DFT results

formula  symmetry  case  method  remark  result  experiment
Sr2TlGa3P4  Cm  -  DFT-LDA  doubtful: it includes the strain energy of another functional's geometry  formation energy per atom -0.60 eV/atom  -
ordered HgS0.5Se0.25Te0.25  #8  -  DFT (PBEsol)  -  atomic volume 23.3 Å³/atom  -
Ir2PdGa  #123  keeping the Ir2NiGa lattice  DFT (PBEsol)  without LO-TO splitting  top zone-centre optical mode 289 cm^-1  -
WRu4Al3  #139  -0.75% [100] uniaxial strain  DFT (PBEsol)  -  atomic volume 13.5 Å³/atom  -
W2Co  #140  -  DFT-LDA  doubtful: it includes the strain energy of another functional's geometry  formation energy per atom -0.04 eV/atom  -
MgCdZn2S4  P-42m  +1% biaxial strain in the (001) plane  mBEEF  -  atomic volume 22.1 Å³/atom  -
BaPt3Ag2  #191  -  DFT-LDA  -  lowest zone-centre optic mode frequency (negative when imaginary) 35.06 cm^-1  -
BaAuSn3  I4mm  -  r2SCAN+rVV10  -  atomic volume 28.1 Å³/atom  volume = 27.75 Å³/atom (293 K, diffraction)
VSnSSe3  #8  keeping the ZrSnSSe3 lattice  rVV10  doubtful: the cells may differ in a second way, such as a distortion that only some of them made, so their differences needn't come from the stated change  lowest zone-centre optic mode frequency (negative when imaginary) 17.09 cm^-1  -
Rb2PtS2  #71  -  HSE06 hybrid DFT  -  formation energy per atom -1.06 eV/atom  -
ordered SrSn2Te2.5S0.5  #12  -  HSE06 hybrid DFT  -  lowest zone-centre optic mode frequency (negative when imaginary) -76.18 cm^-1  -
TaIrTiAl  #216  -  r2SCAN meta-GGA  not the ground state  average DOS within approximately ±0.2 eV of the Fermi level 0.210 states/eV per atom; mean Fermi velocity ⟨vF⟩ 2.773 10⁵ m/s; near-EF spin polarization -21.03 %; max. atomic spin moment ms 1.768 Bohr magnetons  -
ordered Sn0.75Ge0.25C  #38  -  r2SCAN meta-GGA  -  mean separation ⟨d⟩ between tin and its 4 closest neighbors 2.171 Å  -
SrCa2As2  #164  -  r2SCAN meta-GGA  -  lowest zone-centre optic mode frequency (negative when imaginary) 97.98 cm^-1; relative permittivity εr (electronic contribution, averaged over directions) 6.425; orientationally averaged refractive index in the long-wavelength limit 2.535; birefringence (ne − no) 0.080  -
BeZnTe2  #115  +1.5% [001] uniaxial strain  WC  -  atomic volume 25.0 Å³/atom  -
Ga3Al3N2Sb4  P3m1  -  DFT (PBEsol)  -  atomic volume 22.6 Å³/atom  -
LuVO4  #13  -  EV93  -  relative permittivity εr (electronic contribution, averaged over directions) 5.797; orientationally averaged refractive index in the long-wavelength limit 2.408  -
TiAuAl  #216  -  MACE-MPA-0 (machine-learned potential)  without LO-TO splitting  top zone-centre optical mode 233 cm^-1  -
SrAg5  #191  keeping the SrMg5 lattice  DFT (PBEsol)  -  lowest zone-centre optic mode frequency (negative when imaginary) 25.20 cm^-1  -
MnPtNi2  #12  -  r2SCAN meta-GGA  -  average DOS within approximately ±0.4 eV of the Fermi level 0.627 states/eV per atom; near-EF spin polarization -22.36 %; max. atomic spin moment ms 3.804 Bohr magnetons  -
Ba2In2O5  P21/c  -  r2SCAN meta-GGA  -  hole effective mass mh* harmonically averaged over directions 2.507 mₑ  -
ordered Mg0.5Hg0.25Zn0.25S  #156  at 1 gigapascals  r2SCAN meta-GGA  -  low-frequency dielectric constant 9.2  -
Cu3C  #167  -  DFT-LDA  -  average DOS within approximately ±0.4 eV of the Fermi level 0.499 states/eV per atom  -
Sr2MgB2O6  #12  -  PET-OMat-S (machine-learned potential)  -  atomic volume 11.7 Å³/atom  volume = 11.35 Å³/atom (113 K, diffraction)
CrPdFe4  #216  -  DFT (PBEsol)  doubtful  bulk modulus 184 GPa  -
Re3Si4  I4/mmm  -  r2SCAN meta-GGA  without LO-TO splitting  top zone-centre optical mode 436 cm^-1  -
LaMn2Ga2  #139  -  r2SCAN meta-GGA  not the ground state; without LO-TO splitting  top zone-centre optical mode 208 cm^-1  -
FeB-type TiSi  -  -  N12-SX  -  average DOS within approximately ±0.2 eV of the Fermi level 0.153 states/eV per atom  -
ferroelectric LiNbO3  R3c  -1% biaxial strain in the (11-20) plane  DFT (PBEsol)  -  lowest zone-centre optic mode frequency (negative when imaginary) 148.3 cm^-1  -
KBr3  P-1  -  MS-PBEl  -  calculated electronic band gap 2.23 eV  -
BaYF5  P4/mmm  -  r2SCAN+D3(BJ)  without LO-TO splitting  top zone-centre optical mode 441 cm^-1  -
Ti3Ir2NiAl3  #189  biaxial ε∥ = +1.5%, (0001) plane  HSE06 hybrid DFT  -  calculated electronic band gap 0.00 eV  -